Calculated properties

Formula, Symmetry, Case, Theory, Remark, Calculated energy band gap [eV], experimental value
LaPt5, P6/mmm, +1.6% uniaxial strain along [1-100], PBE, -, 0.00, "unstrained LaPt5 (CaCu5 type, P6/mmm): band gap = 0 eV (a metal, no gap)"
Y2HfZrO7, Cm, on the lattice of Y2HfGeO7, HSE06, -, 5.88, -
cubic HfO2, Fm-3m, -, HSE06@PBE, -, 5.63, HfO2 (phase not stated): band gap = 6.0 eV (gate dielectric)
Cu₂WS₂Se₂, No. 3, +4.5% uniaxial deformation along [010], GW (G0W0 from PBE), -, 1.87, -
BaSrIn₂O₅, No. 9, "+1.5% [100] uniaxial strain, lateral dimensions fixed", r²SCAN, -, 1.44, -
Cu₂AlGaS₄, No. 82, -, vdW-DF-cx, -, 1.23, -
Sr2YInTe5, Cmc21, -, PBE, -, 0.87, -
SnGeSb₄Te₈, No. 1, -, HSE06@PBE, "doubtful: the step to a band edge, which was taken from another method's bands, may not hold here", 0.39, -
In₂AsSb, No. 115, -1.5% isotropic strain within the (100) plane, LDA, -, 0.00, "InAs0.50Sb0.50 (alloy, zinc blende, F-43m): band gap = 0.11 eV (film, 5 K, magneto-infrared transmission)"
SnC, No. 156, -, HSE06@PBE, -, 1.61, -
TaVSe₅, No. 6, +2% isotropic strain within the (001) plane, PBE+D3(BJ), -, 0.29, -
NaAsF₆, No. 225, -, PBE0@PBE, -, 8.50, -